- KBaHgBi (F-43m): DFT-PBEsol (remark: doubtful) ε(0) 32.5
- LaZnInGa2 (Imm2): PET-OMAD-S (machine-learned potential) min. optical phonon freq. at Γ (imag. as negative) 41.77 cm⁻¹
- Ti4C3O (Cmmm): vdW-DF E_form -1.49 eV/atom
- indium orthoniobate (Pnc2), biaxially strained by +2.4% in the (001) plane, cell otherwise fixed: DFT-PBEsol (remark: without LO-TO splitting) top zone-centre optical mode 787 cm⁻¹; vs experiment: unstrained InNbO4 (P2/c): highest zone-centre phonon = 817 cm⁻¹ (powder, Raman spectroscopy)
- Ca2ScAuO6 (Fm-3m): DFT (LDA) (remark: doubtful: it includes the strain energy of another functional's geometry) E_form -2.39 eV/atom
- NaCa2PO (P4/mmm): PET-OMAD-S+D3(BJ) (machine-learned potential) atomic volume 17.7 Å³ per atom
- Ga2Al3P3As2 (R3m), biaxially strained by +0.5% in the (0001) plane: DFT-PBEsol atomic volume 21.4 Å³ per atom
- Mg4Cu3In (P4/mmm): PET-OMAD-S (machine-learned potential) (remark: doubtful: it relaxed to a cell whose proportions differ from the given one's by over 8%) G_VRH 26.26 GPa, aggregate Young's modulus Y (VRH) 69.10 GPa, elastic constant C11 107.7 GPa, elastic constant C12 21.87 GPa, elastic constant C13 58.76 GPa, elastic constant C33 69.30 GPa
- Al5N2P2As (R3m): DFT-r2SCAN atomic volume 16.6 Å³ per atom
- BaCaMg2 (P4/mmm), on the lattice of BaSrMg2: DFT-r2SCAN min. optical phonon freq. at Γ (imag. as negative) 27.28 cm⁻¹
- Ti3VCN (Imm2): MACE-MPA-0 (machine-learned potential) (remark: without LO-TO splitting) top zone-centre optical mode 618 cm⁻¹
- Sr2H3Br (P-3m1): DFT-PBEsol ε(0) 10.9
- Al3P2Sb (P3m1), ε_[11-20] = -0.8%, uniaxial: PET-OMAD-S+D3(BJ) (machine-learned potential) strain-induced change in total energy 0.390 meV/atom, uniaxial stress σ (positive in tension) -0.671 GPa
- MgGeN2 (R-3m): PBEsol+D3 Debye temperature from elastic constants 835.8 K
- ScSbO4 (P2_1/c): DFT-r2SCAN K0 197 GPa
- NbW2CN2 (Cm): HSEsol calculated band gap 0.00 eV